Computed values

At the r2SCAN+U+rVV10 level, Ge₂MoO₆ in No. 15 (remark: without LO-TO splitting) shows a highest Γ-point phonon frequency of 983 cm-1.
At the DFT (r2SCAN) level, CdSiN₂ in No. 122 (remark: without LO-TO splitting) shows a highest Γ-point phonon frequency of 921 cm-1.
At the HSE06+D3 level, Bi₃In₅Se₁₂ (bismuth indium selenide) in No. 230 (remark: without LO-TO splitting) shows a highest Γ-point phonon frequency of 268 cm-1.
At the hybrid DFT (HSE06) level, BIBO (BiB₃O₆) (remark: without LO-TO splitting) shows a highest Γ-point phonon frequency of 1500 cm-1. As measured, it has a highest zone-centre phonon of 1484 cm⁻¹ (single crystal, 300 K, polarized infrared reflectivity).